First-principles data

When ordered Sn0.5Ge0.5 [P3m1, #156] (+2.4% isotropic strain within the (0001) plane) is calculated with r2SCAN, the N(E) within ~0.2 eV of E_F is 0.081 states/eV per atom.

We ran PBE on FeSi-type manganese monosilicide and found that its total magnetic moment per atom is 0.49 μB per atom. In experiments on it, the saturation moment per atom is 0.2 μB (magnetization measurement).

We ran PBEsol on ordered CdS0.5Se0.5 [P-4m2, #115] and found that its calculated band gap E_g is 0.57 eV.

When SnCSi14 [P-42m, #111] is calculated with PET-OMat-S (machine-learned potential), the average volume per atom is 19.6 Å³/atom.

We ran PBEsol on barium titanium tantalum oxide (Ba2TiTaO6) [P4/mmm, #123] ((100) biaxial strain, ε_∥ = +2.4%, ε_⊥ = 0) and found that its N(E) within ~0.2 eV of E_F is 0.242 states/eV per atom, its E_strained − E_unstrained is 18.25 meV per atom and its direction-averaged in-plane stress σ_ip (positive for tension) is 8.914 GPa.

When platinum nickel germanide (PtNi3Ge4) [Pm, #6] (+3% isotropic strain within the (001) plane) is calculated with PBE, the density of states at the Fermi level is 0.305 states/eV per atom, the E_strained − E_unstrained is 15.04 meV per atom and the direction-averaged in-plane stress σ_ip (positive for tension) is 5.364 GPa.

When sodium niobium fluoride (NaNbF3) [Pm-3m, #221] (at 12 gigapascals) is calculated with r2SCAN, the N(E) within ~0.2 eV of E_F is 0.976 states/eV per atom.

When NbWHf2O8 [Cm] is calculated with PET-OMat-S (machine-learned potential) (remark: doubtful: it relaxed to a cell whose proportions differ from the given one's by over 8%), the average volume per atom is 14.0 Å³/atom.

We ran RPBE on MgZnO2 [R-3m] (+1% biaxial strain in the (0001) plane) and found that its average volume per atom is 10.4 Å³/atom.

When tantalum tungsten carbide (TaWC2) [R-3m, #166] is calculated with PBE (remark: doubtful: it includes the strain energy of another functional's geometry), the E_f is -0.19 eV per atom.

We ran r²SCAN+D3(BJ)-ATM on ordered Sc0.5Al0.25Ga0.25N [Cm, #8] and found that its electron band mass is 0.43 m0.

When trigonal selenium is calculated with PBEsol (remark: doubtful: it relaxed to a cell whose proportions differ from the given one's by over 8%), the calculated direct band gap is 0.421 eV. In experiments on it, the smallest direct gap is 1.95 eV (at an unstated temperature).

When iron platinum boride (FePtB2) [Imma, #74] is calculated with PET-OMat-S (machine-learned potential), the lowest q = 0 optical phonon frequency ν_opt (minus sign if imaginary) is 23.72 cm-1.

We ran PBE on Hg2B2O5 [P-1, #2] and found that its calculated direct band gap is 2.784 eV.

We ran rVV10 on PdPtTe4O10 [P-1] and found that its G_H is 27.67 GPa, its Young's modulus E in the Hill approximation is 69.06 GPa and its Poisson's ratio ν_H in the Hill approximation is 0.248.

When AlB2N3 [Cmcm, #63] (at 2 gigapascals) is calculated with vdW-DF, the calculated band gap E_g is 2.98 eV.

When Cs2FBr [P4/mbm, #127] is calculated with SevenNet-0 (machine-learned potential), the E_f is -2.18 eV per atom.

When SiO2 [Imma] is calculated with non-SCC DFTB (tight binding), the average volume per atom is 17.9 Å³/atom. In the lab, SiO2 (P3221) shows a volume of 13.03 Å³/atom (diffraction).

When SnSSe [P63mc, #186] (-1.5% isotropic strain within the (0001) plane) is calculated with PBE+D3(BJ), the average volume per atom is 23.7 Å³/atom.

We ran PBEsol on HfVCN [P4/mmm, #123] (remark: doubtful) and found that its largest single-site spin moment (m_max) is 0.145 Bohr magnetons.

We ran PBE on silver copper mercury iodide (AgCuHgI4) [P222, #16] (+2% isotropic strain within the (001) plane) and found that its a is 6.400 Å, its b-axis length is 6.548 Å, its unit cell dimension c is 6.383 Å, its ρ_calc is 5.460 g/cm3, its average nearest-neighbor distance ⟨d_NN⟩ is 2.712 Å and its shortest bond length from Ag to its first coordination sphere is 2.863 Å.

When Li2Cr3OsO8 [R3m] is calculated with r2SCAN, the total magnetic moment per atom is 0.00 μB per atom.

When ordered Ge0.375Si0.625 [Cmm2, #35] (uniaxially strained by -0.8% along [010]) is calculated with r2SCAN, the calculated direct band gap is 0.534 eV.

We ran TPSS on intermetallic Fe2CoNi [Cmmm, #65] and found that its N(E) within ~0.2 eV of E_F is 0.857 states/eV per atom, its mean Fermi velocity ⟨v_F⟩ is 3.022 10⁵ m/s, its spin polarization around the Fermi energy is -53.99 % and its largest single-site spin moment (m_max) is 2.571 Bohr magnetons.